Formula  Symmetry  Case  Theory  Remark  Result  lab value
Fr₅Br₄I  No. 71  (100)-oriented surface, 7.9 Å film  HSE06  -  electron affinity χ 1.67 eV  -
Sc₂SnO₂  No. 139  -  PBEsol  -  mean density of states in a window of roughly ±0.4 eV centred on EF 0.164 states/eV per atom  -
MgHgO₂  No. 15  (001)-oriented surface, 5.3 Å film  HSE06  -  ionization energy 6.67 eV  -
YAuBi₂  No. 12  neutral Bi vacancy (12-fold site), 32-atom cell  r2SCAN  -  mean density of states in a window of roughly ±0.4 eV centred on EF 0.365 states/eV per atom  -
Zr₆FeGaSn  No. 174  -  PET-OMat-S (machine-learned potential)  -  G_VRH 48.19 GPa; modulus of elasticity (Hill average) 124.9 GPa; ω_max(Γ) of the simulation cell 210.3 cm-1; excess enthalpy over a mechanical mixture of P-62m Zr₆FeGa₂ and P-62m Zr₆FeSn₂ -0.097 meV per atom; Poisson's ratio (Voigt–Reuss–Hill average) 0.295; polycrystalline P-wave velocity 4.850 km s⁻¹  -
Y₂ScNiZn₂  No. 10  -  r2SCAN  -  calculated band gap Eg 0.00 eV  -
YCu4Ga6  P-6m2  -  MS0  -  mean density of states in a window of roughly ±0.4 eV centred on EF 0.309 states/eV per atom  -
GaS  R-3m  Pb substituting for S, 1 in 14  LDA  -  calculated widest gap in the density of states around EF 0.231 eV; calculated electronic gap between occupied and empty levels 0.231 eV  GaS (3-layer polytype, R-3m): band gap 2.55 eV (film, room-temperature photoluminescence)
Zn₄SSe₂Te  No. 160  (11-20)-oriented surface, 10.0 Å film  HSE06  -  calculated direct band gap 2.500 eV  -
Mg₂ZnNiO₄  No. 65  -  SCAN  not the ground state; doubtful: it includes the strain energy of another functional's geometry  excess enthalpy over a mechanical mixture of Cmmm Mg₃NiO₄ and Cmmm Zn₃NiO₄ -4.725 meV per atom  -
Ti2ZnN  P63/mmc  (10-10) surface, 5.2 Å film  HSE06  -  calculated band gap Eg 0.00 eV  -
GeSiC  No. 109  (100)-oriented surface, 10.0 Å film  PBEsol  -  work function Φ 4.67 eV  -
Si₅CGe₄  No. 8  -  PET-MAD-S 1.6 (machine-learned potential)  -  elastic Debye temperature θD 490.3 K  -
Co7Ni2AgCu2  Cm  neutral Ag-on-Ni antisite (next to 1 Ag, 7 Co, 3 Cu and 1 Ni), 36-atom cell  PBEsol  -  mean density of states in a window of roughly ±0.4 eV centred on EF 1.155 states/eV per atom; spin polarisation in the vicinity of the Fermi level -69.61 %; net μ_spin per cell 37.22 μB; maximum local spin moment 1.691 μB  -
Mg2SeTe  R3m  -  PBEsol  -  cell volume per atom 29.6 Å³/atom  -
MgZnGeSiO₆  No. 9  -  rigid-ion Morse (force field)  -  transverse acoustic velocity vT in polycrystalline form 3.409 km s⁻¹; elastic Debye temperature θD 496.2 K  -
BaMgAgGa  No. 160  (11-20)-oriented surface, 9.4 Å film  TM  -  mean density of states in a window of roughly ±0.2 eV centred on EF 0.492 states/eV per atom  -
Pt₅Zn₄Ga  No. 123  (101)-oriented surface, 11.2 Å film  PBEsol  -  calculated band gap Eg 0.00 eV  -
Zr4CoP  P4/mcc  Rh substituting for Co, 1 in 4  MACE-MPA-0 (machine-learned potential)  -  substitutional energy -0.86 eV  -
Lu₂ZnO₄  No. 12  Ag dopant on a Zn site, 1 in 4  HSE06  -  lattice parameter a 13.27 Å; b-axis length 3.478 Å; lattice constant c 9.723 Å; average nearest-neighbor distance at the 2-coordinate dopant site 1.985 Å; relative change in mean atomic volume 0.788 %  -
FeIr2  P21/m  neutral Fe vacancy, 24-atom cell  PBEsol  -  mean outward relaxation of the nearest neighbours around the defect -0.011 Å; maximum host-atom displacement 0.040 Å  -
RuCo₅Cu₂  No. 187  Ni dopant on a Cu site, 25% Ni  r2SCAN  -  mean density of states in a window of roughly ±0.4 eV centred on EF 0.796 states/eV per atom; spin polarisation in the vicinity of the Fermi level -47.76 %; net μ_spin per cell 20.5 μB; maximum local spin moment 2.018 μB  -
pyrite-type palladium pernitride  -  Cu dopant on a Pd site, 1 in 16  optB86b-vdW  doubtful: it includes the strain energy of another functional's geometry  substitutional energy 0.27 eV  -
Bi₂Sb₄STe₈  No. 8  sheet, 1 layer  r2SCAN+rVV10  -  cleavage energy Ecl 0.30 J/m^2  -
Sr₂ZnNAs  No. 11  (100)-oriented surface, 13.0 Å film  HSE12s  -  calculated band gap Eg 1.03 eV  -
Cs₃IrO₄  No. 139  Rh dopant on an Ir site, 1 in 4  r2SCAN  -  calculated widest gap in the density of states around EF 0.456 eV; calculated electronic gap between occupied and empty levels 0.000 eV  -
HfV₆Sn₆  No. 191  (10-11)-oriented surface, 8.3 Å film  PBEsol  -  γ_surf 1.57 J/m^2  -
CsNiC2N2Cl  I4/mmm  -  PBEsol+SOC  -  maximum local spin moment 1.473 μB; maximum absolute m_orb over all atomic sites 0.105 μB  -
TaNb₂Mo₂Si₁₀  No. 69  neutral Nb antisite on the Mo site, 45-atom cell  HSE06  -  mean density of states in a window of roughly ±0.4 eV centred on EF 0.224 states/eV per atom  -
YNiAl₃  No. 62  (001)-oriented surface, 21.1 Å film  LDA  -  mean density of states in a window of roughly ±0.2 eV centred on EF 0.441 states/eV per atom  -
Ag2ZnSiS4  Pc  Bi substituting for S (site 4 of 4), 1 in 16  PBEsol  -  net μ_spin per cell 1 μB; maximum local spin moment 0.204 μB  -
Ti₂GaN MAX phase  -  C dopant on a N site, 12.5% C  optPBE-vdW  -  mean density of states in a window of roughly ±0.4 eV centred on EF 0.454 states/eV per atom  -